DFT results

At the HISS level, BaSbAs in P21/m (remark: doubtful) shows a mean density of states in a window of roughly ±0.2 eV centred on EF of 0.220 states/eV per atom.

According to r²SCAN, a thin (110)-oriented layer of ZrTaC (about 9 Å thick (on the ordered crystal's own axes), with B for the outermost C) has a vacuum work function of 3.25 eV.

According to GGA-PBEsol, neutral antisite scandium on the rhodium sublattice (site 2 of 2) in LaSc5Rh4 in P4/mmm (40-atom cell, from the pure elements) has a formation energy of 2.99 eV.

According to r2SCAN+D3(BJ), substitutional titanium on the yttrium site in delafossite YCuO2 in R-3m (1 in 7) (remark: doubtful: the run may have ended in a false, metastable or unconverged electronic or spin state) has a substitution energy E_sub of 2.64 eV.

According to HSE03+SOC, substitutional niobium on the vanadium site (next to 4 Al and 8 V) in V5Al3 in C2/m (1 in 20) has a mean density of states in a window of roughly ±0.4 eV centred on EF of 0.590 states/eV per atom.

In experiments on FeSO4 (Pnma), a = 8.704, b = 6.801, c = 4.787 Å (293 K, diffraction, on the paper's own axes). According to r²SCAN, FeSO4 in Pnma has a lattice parameter a of 8.713 Å, a lattice parameter b of 6.780 Å and a lattice parameter c of 4.798 Å.

At the GGA-PBEsol level, Ba4AlInSn2As2 in Pm shows a shear sound speed (polycrystalline) of 1.679 km s⁻¹ and an elastic-constant Debye temperature TD of 168.9 K.

According to LAK, MgC2 in P42/mnm has a calculated widest band gap in the vicinity of the Fermi level of 3.182 eV and a calculated energy gap between occupied and unoccupied states of 3.182 eV.

According to r²SCAN, a thin (11-20)-oriented layer of Co2NiSi3 (about 8 Å thick ({110} on the underlying cubic axes)) has a calculated bandgap of 0.00 eV.

At the OFR2 level, BaSi2 in P6/mmm shows a mean density of states in a window of roughly ±0.4 eV centred on EF of 0.554 states/eV per atom.

At the PBEsol+DMFT level, substitutional silver on the iron site in D019 Fe3Ga in P63/mmc (8.33% Ag) shows a largest local d moment surviving at long times in the paramagnet of 1.689 μ_B and a largest unscreened (instantaneous) d-shell local moment of 2.287 μ_B.

At the PET-OMAD-S (machine-learned potential) level, Pd3C in P6322 shows a bulk elastic modulus of 206 GPa.

According to PET-OMat-S (machine-learned potential), Ni2SnSb in Pbcm has a Hill shear modulus of 46.61 GPa, an aggregate Young's modulus Y (VRH) of 123.0 GPa, a ν (Hill average) of 0.319, a vL (polycrystal) of 4.529 km s⁻¹, a shear sound speed (polycrystalline) of 2.336 km s⁻¹ and an elastic-constant Debye temperature TD of 300.6 K.

According to PET-MAD-S 1.6 (machine-learned potential), neutral antisite scandium on the palladium sublattice in Heusler ScPd2Pb (32-atom cell, from the pure elements) has a formation energy of 0.95 eV.

At the HLE17 level, Pd8Sn3 in C2/m shows a calculated bandgap of 0.00 eV.

At the HSE06 level, a sheet of HfPtS3Se shows a lattice parameter a of 3.619 Å, a lattice parameter b of 6.043 Å and a z_max − z_min of the atomic positions of 3.002 Å.

According to r2SCAN+SOC, Hf3Fe2In3 in P31m has a mean density of states in a window of roughly ±0.4 eV centred on EF of 0.705 states/eV per atom.

According to SCAN+rVV10, substitutional silicon on the antimony site in La2Cd2PSbO2 in P4mm (1 in 4) has a calculated widest band gap in the vicinity of the Fermi level of 1.018 eV and a calculated energy gap between occupied and unoccupied states of 0.000 eV.

At the HSE06 level, a neutral Co vacancy in FeCoAs4 in P2/m (24-atom cell) shows a mean density of states in a window of roughly ±0.4 eV centred on EF of 0.161 states/eV per atom, a spin polarisation in the vicinity of the Fermi level of 13.96 %, a net μ_spin per cell of 4.172 μ_B and a highest spin magnetic moment among all atomic sites of 1.157 μ_B.

At the PET-OMat-S (machine-learned potential) level, Hf2Ru in P4/mmm shows a heat of formation of -0.50 eV atom⁻¹.

At the r²SCAN level, Lu6In2S11O in P1 shows a V/N of 22.9 Å³/atom.

At the r²SCAN level, substitutional phosphorus on the oxygen site (site 1 of 5) in CoC14N2H18O5 in Pm (1 in 5) shows a net μ_spin per cell of 2 μ_B and a highest spin magnetic moment among all atomic sites of 2.085 μ_B.

At the r²SCAN level, the (010) surface of TiAl2 in Pmmn (3.7 Å film) shows a ⟨dNN⟩ of 2.665 Å, a z_max − z_min of the slab's atomic positions of 2.185 Å and a shortest interatomic distance d_min of 2.637 Å.

According to r²SCAN, substitutional cadmium on the gold site in L11 AuCu (1 in 16) has a mean density of states in a window of roughly ±0.4 eV centred on EF of 0.299 states/eV per atom.

At the mBJ level, Sb substituting for Se (next to 3 Mg and 1 Zn) in Mg2CdZn2Se5 in Imm2 (10% Sb) shows a net μ_spin per cell of 1 μ_B and a highest spin magnetic moment among all atomic sites of 0.299 μ_B.

In experiments on bulk Li2O (Fm-3m), the optical gap is 6.6 eV (optical absorption). At the GW (G0W0@PBE) level, the (110) antifluorite Li2O surface (11.3 Å film) (remark: doubtful) shows a calculated bandgap of 5.84 eV.

According to HSE06, Ti2V2Mn in I4/mmm (remark: doubtful: it includes the strain energy of another functional's geometry) has a heat of formation of 0.19 eV atom⁻¹.

According to HISS, the (100) surface of SrCuMnGe2 in I-4m2 (6.3 Å film) (remark: doubtful) has a vacuum work function of 3.69 eV.

At the GGA-PBEsol level, the (110) surface of V5RhPt4 in P4/mmm (7.6 Å film) shows a mean density of states in a window of roughly ±0.2 eV centred on EF of 1.369 states/eV per atom.

According to vdW-DF3-opt1, the (100) Cu2InAlS4 surface in I-42m (13.5 Å film) has a VBM depth below vacuum of 4.90 eV.

At the r²SCAN level, a neutral missing strontium atom (5-fold site) in SrSnO3 in C2221 (40-atom cell) shows a net μ_spin per cell of 2 μ_B and a highest spin magnetic moment among all atomic sites of 0.536 μ_B.

At the LDA level, MgLa2Sn8 in Cmmm shows a mean density of states in a window of roughly ±0.4 eV centred on EF of 0.503 states/eV per atom.